monoclinic WO3 (P21/c): theory against experiment

Cohesive energy: calculated: diffusion Monte Carlo, on the r2SCAN structure 6.18 eV/atom; DFT-r2SCAN 6.44 eV/atom; r2SCAN+rVV10 6.57 eV/atom | lab: 2439.8 kJ/mol, or 6.3217 eV per atom (enthalpy of atomisation at 298.15 K)
Electronic dielectric constant: calculated: r2SCAN+U 5.24; DFT-r2SCAN 5.32; HSE06, on the structure from r2SCAN+U 4.99; r2SCAN shifted to the HSE06 gap 5.19; DFT-HSE06 4.89 | lab: 5 (300 K)
Band gap: calculated: DD-RSH-CAM+SOC 3.34 eV; rev-vdW-DF2 1.43 eV; QSGW with the vertex, on the r2SCAN structure 3.82 eV; mBJ 2.10 eV; DFT-PBE 1.28 eV; DFT-HSE06 2.90 eV; r2SCAN+SOC 1.90 eV; PBE0 3.43 eV; GW (G0W0@r2SCAN) 2.70 eV; DFT-r2SCAN 2.02 eV; DFT (LDA) 1.18 eV; QSGW, on the r2SCAN structure 4.12 eV; DFT-PBEsol 1.34 eV; AM05 1.21 eV | lab: 2.8 eV (n-type); 2.6 eV (bulk); 2.75 eV (crystalline); 2.7 eV (indirect)
Density: calculated: DFT-HSE06 7.001 g/cm³; DFT-PBEsol 7.002 g/cm³; r2SCAN+U 7.21 g/cm³; DFT-PBE 6.705 g/cm³; r2SCAN+rVV10 7.5 g/cm³; DFT-r2SCAN 7.18 g/cm³ | lab: 7.16 g/cm³; 7.2 g/cm³ (monoclinic)
Formation energy: calculated: LAK -2.415 eV/atom; DFT (LDA) -2.463 eV/atom; B3LYP -2.345 eV/atom; PBE0 -2.13 eV/atom; DFT-HSE06 -2.124 eV/atom; DFT-r2SCAN -2.313 eV/atom; PET-OMATPES (a learned potential that was trained on r2SCAN), at its own relaxed structure and not DFT's -2.249 eV/atom; revPBE -2.035 eV/atom; r2SCAN, corrected for spin-orbit coupling -2.298 eV/atom; HSE06+D3 -2.039 eV/atom; PET-MAD (a learned potential that was trained on r2SCAN), at its own relaxed structure and not DFT's -2.311 eV/atom; DFT-PBEsol -2.206 eV/atom; RPBE -2.036 eV/atom; r2SCAN+U -2.2 eV/atom | lab: -200.8 kcal/mol, or -2.177 eV/atom (formation enthalpy, yellow, 298 K); -842.7 kJ/mol, or -2.184 eV/atom (formation enthalpy, monoclinic, 298 K)
Static dielectric constant: calculated: DFT-r2SCAN 86.7; r2SCAN+U 77.3 | lab: 300
Volume: calculated: DFT-PBEsol 13.71 Å³/atom; optB86b-vdW 13.1 Å³/atom; DFT-HSE06 13.79 Å³/atom; HISS+SOC 13.53 Å³/atom; PET-MAD (a learned potential that was trained on r2SCAN), at its own relaxed structure and not DFT's 13.51 Å³/atom; DFT-r2SCAN 13.41 Å³/atom; vdW-DF-cx 13.07 Å³/atom; DFT-PBE 14.34 Å³/atom; r2SCAN0+SOC 13.38 Å³/atom; B3LYP 14.19 Å³/atom; PET-OMAD-S (machine-learned potential) 13.76 Å³/atom; r2SCAN+D4 13.1 Å³/atom; PBE0 13.88 Å³/atom; LAK 13.51 Å³/atom | lab: 13.22 Å³/atom (diffraction); 13.24 Å³/atom (diffraction)